First-principles data

- BaGeSi2Zn (I-4m2): PET-MAD-S 1.6 (machine-learned potential) volume 21.0 Å³/atom
- ScAlN2 (scandium aluminum nitride) (P-4m2), (110)-plane biaxial strain: +1%: DFT-r2SCAN volume 12.5 Å³/atom
- BrHOSr (P63mc): AM05 volume 20.1 Å³/atom
- K2HgF5 (potassium mercury fluoride) (P4/mmm): DFT-r2SCAN volume 19.3 Å³/atom
- Rb4AgH5 (R-3m): DFT-r2SCAN volume 21.9 Å³/atom
- intermetallic Sc3Cu2Zn (P4/mmm), +0.5% uniaxial strain parallel to [110]: DFT-PBEsol volume 17.0 Å³/atom
- Sn3SiGe4 (Cm), at 1 GPa: DFT-r2SCAN volume 26.5 Å³/atom
- Sr2CdSb2 (strontium cadmium antimonide) (Cmc21), -0.5% uniaxial strain parallel to [001]: DFT-HSE06 volume 34.0 Å³/atom
- InGaAl2N4 (I-42m), -2.4% biaxial strain in the (001) plane: PET-OMat-S (machine-learned potential) volume 11.8 Å³/atom
- In3GaAl2As6 (indium gallium aluminum arsenide) (P3m1): PET-MAD-S 1.6+D3(BJ) (machine-learned potential) volume 25.2 Å³/atom
- weberite-type La3O7Ta (Cmcm): PET-MAD-S 1.6+D3(BJ) (machine-learned potential) volume 14.7 Å³/atom
- Al2As3In2P (C2/m), (001)-plane biaxial strain: +2.4%: DFT-HSE06 volume 20.5 Å³/atom
- LaVO4 (I41/a), started as I41/a: DFT-r2SCAN volume 13.5 Å³/atom [measured: LaVO4 (P21/c): volume = 13.91 Å³/atom (diffraction)]
- VAsO5 (vanadium(V) oxide arsenate) (P4/nmm): PBEsol+U+D3(BJ)-ATM volume 12.3 Å³/atom [measured: VAsO5 (P21/c): volume = 11.92 Å³/atom (298 K, diffraction)]
- intermetallic Rh2NiCu4 (I4/mmm): DFT-HSE06 (remark: doubtful: the cell isn't fully relaxed) volume 14.1 Å³/atom
- LaZn2AlGe (lanthanum zinc aluminum germanide) (Imm2): PBEsol+D3(BJ) volume 18.3 Å³/atom